Simulation summary

monoclinic HfTi<sub>2</sub>VO<sub>8</sub> [Cm] / PET-OMat-S+D3(BJ) (machine-learned potential) / shear modulus (Hill average): 51.09 GPa / Young's modulus (Hill average): 139.0 GPa / Poisson's ratio (Hill average): 0.360 / longitudinal speed of sound in a polycrystal: 6.865 km/s / transverse speed of sound in a polycrystal: 3.209 km/s / elastic Debye temperature: 461.8 K
rhombohedral MnNi [R-3m] / rVV10 (remark: not the ground state; doubtful) / volume: 10.9 Å³ per atom [measured: MnNi (P4/mmm): volume 11.89 Å³/atom (diffraction)]
Re2S3Se, sheet / AM05 / density of states within about 0.2 eV of the Fermi level: 0.255 states/eV per atom
rock-salt AgCl [Fm-3m] / PBEsol / lattice constant a: 5.444 Å / density: 5.899 g/cm³ / mean distance to the nearest neighbour: 2.722 Å [measured: a = 5.54 Å (sodium chloride structure, 298 K), density 5.56 g/cm³ (single crystal, 293 K)]
wurtzite InSb [P63mc] / PBE (remark: doubtful) / shear modulus (Hill average): 18.39 GPa / Young's modulus (Hill average): 47.36 GPa / elastic constant C11: 63.18 GPa / elastic constant C12: 29.17 GPa / elastic constant C13: 18.37 GPa / elastic constant C33: 76.89 GPa [measured: InSb (F-43m): shear modulus 22.1 GPa (isotropic average of measured elastic constants); InSb (zincblende, F-43m): Young's modulus 61.9 GPa (isotropic polycrystal average)]
La3Al [Pm-3m] / r2SCAN / volume: 31.0 Å³ per atom
2H-SiC [P63mc], started as wurtzite / PBE / calculated band gap: 2.28 eV [measured: band gap 3.2 eV (2H)]
monoclinic ordered Zr<sub>0.5</sub>Ti<sub>0.5</sub>WSi<sub>2</sub> [Pm], under +1.5% shear between [010] and [001] / MACE-MPA-0 (machine-learned potential) (remark: doubtful: it relaxed to a cell whose proportions differ from the given one's by over 8%) / energy relative to the unstrained cell: 1.056 meV/atom / shear stress: 1.503 GPa
hexagonal ordered YIn<sub>0.5</sub>Ga<sub>0.5</sub>O<sub>3</sub> [P-6m2] / PBEsol / mean electron effective mass: 0.37 electron masses
cubic NiFe<sub>2</sub> [Fm-3m] / MACE-MPA-0 (machine-learned potential) / volume: 14.1 Å³ per atom
cubic Ce<sub>3</sub>Tl [Pm-3m] / r2SCAN / density of states within about 0.2 eV of the Fermi level: 1.741 states/eV per atom / mean Fermi velocity: 1.538 10⁵ m/s / spin polarisation near the Fermi level: 51.91 % / largest spin moment on one atom: 1.087 μB
hexagonal Nb<sub>5</sub>MoN<sub>6</sub> [P-6m2], (0001)-plane biaxial strain: -0.8% / PBEsol / density of states within about 0.4 eV of the Fermi level: 0.198 states/eV per atom / energy relative to the unstrained cell: 3.429 meV/atom / mean in-plane stress, positive in tension: -6.111 GPa
rhombohedral PdCo<sub>3</sub> [R-3m], (0001)-plane biaxial strain: -2.25% / MEAM (force field) / energy relative to the unstrained cell: 15.38 meV/atom / mean in-plane stress, positive in tension: -9.522 GPa
monoclinic ordered Hf<sub>0.5</sub>Zr<sub>0.5</sub>N [C2/m] / LDA (remark: doubtful: it includes the strain energy of another functional's geometry) / formation energy: -2.18 eV per atom
rhombohedral PbHg<sub>6</sub>Te<sub>7</sub> [R3m] / r2SCAN+D3(BJ) / volume: 36.5 Å³ per atom
Ti5Ga4 [P63/mcm], +3% uniaxial strain along [0001], other dimensions held / r2SCAN / density of states within about 0.4 eV of the Fermi level: 1.017 states/eV per atom / energy relative to the unstrained cell: 8.279 meV/atom / uniaxial stress, positive in tension: 5.825 GPa
trigonal ordered SnS<sub>1.25</sub>Se<sub>0.75</sub> [P3m1] / LDA / elastic constant C33: 34.52 GPa / elastic constant C44: 12.09 GPa / Poisson's ratio (Hill average): 0.247
monoclinic TaBiV<sub>2</sub>O<sub>10</sub> [Pm] / CHGNet 0.3.0 (machine-learned potential) / volume: 14.3 Å³ per atom
trigonal FeI<sub>2</sub> [P-3m1] / SevenNet-0 (machine-learned potential) (remark: doubtful: it includes the strain energy of another functional's geometry) / formation energy: -0.16 eV per atom [measured: formation enthalpy -110 kJ/mol, or -0.38 eV/atom (CdI2 type)]
MoReSe<sub>4</sub>, nanosheet, uniaxially strained in-plane by -1.6%, normal to a shortest lattice vector / PBE / density of states within about 0.2 eV of the Fermi level: 0.485 states/eV per atom / energy relative to the unstrained cell: 2.223 meV/atom / uniaxial stress, positive in tension: -1.262 N/m
Hf2V2N3 [R3m] / MACE-MPA-0 (machine-learned potential) (remark: without LO-TO splitting) / highest zone-center phonon frequency: 513 cm⁻¹
Zn2CdS3 [Cmc21] / r2SCAN / formation energy: -0.92 eV per atom
rhombohedral RhIrNiAl [R3m] / optB88-vdW / formation energy: -0.25 eV per atom
tetragonal ordered Sn<sub>0.5</sub>Ge<sub>0.5</sub>O<sub>2</sub> [P-42<sub>1</sub>m] / PBEsol / volume: 10.8 Å³ per atom
orthorhombic AuInAsCl [Pmn2<sub>1</sub>] / PBE+D3(BJ) / volume: 23.1 Å³ per atom
hexagonal Ga<sub>2</sub>CO [P-6m2] / PBE / density of states within about 0.2 eV of the Fermi level: 0.100 states/eV per atom
hexagonal Ti<sub>3</sub>AlGe<sub>2</sub> [P6<sub>3</sub>/mmc] / PET-MAD-S 1.6 (machine-learned potential) / shear modulus (Hill average): 39.38 GPa / Young's modulus (Hill average): 104.8 GPa / elastic constant C11: 119.6 GPa / elastic constant C12: 88.28 GPa / elastic constant C13: 92.14 GPa / elastic constant C33: 153.3 GPa
cubic Co<sub>3</sub>NiFe<sub>4</sub> [Im-3m] / BLYP / density of states within about 0.2 eV of the Fermi level: 1.119 states/eV per atom / spin polarisation near the Fermi level: -73.62 % / largest spin moment on one atom: 2.684 μB
SnTeO4 [Cmmm] / PBE0@PBE / calculated band gap: 2.12 eV
Pd2GeSi [P21/m], +2.25% uniaxial strain along [010] / RPBE / density of states within about 0.2 eV of the Fermi level: 0.272 states/eV per atom
Ni8GeSi7 [Cm], -0.8% biaxial strain in the (001) plane / r2SCAN / lattice constant a: 11.11 Å / lattice constant b: 6.611 Å / lattice constant c: 5.210 Å / density: 6.409 g/cm³ / mean distance to the nearest neighbour: 2.269 Å / shortest distance from Ge to its first shell of neighbours: 2.315 Å
trigonal Cs<sub>4</sub>BiTaF<sub>12</sub> [P-3m1] / HSE06@PBE / calculated smallest direct gap: 4.668 eV